DFT results

Compound & Symmetry & System & Theory & Computed electronic band gap [eV] & lab value \\
\hline
lanthanum scandate & P6₃/mmc & - & GW (G0W0 from PBE) & 5.09 & LaScO3 (Pnma): band gap = 6.0 eV (onset of optical conductivity) \\
O6 Sn1 Sr2 Zr1 & I4/m & (001)-plane biaxial strain: +0.75% & PBE0@PBE & 6.69 & - \\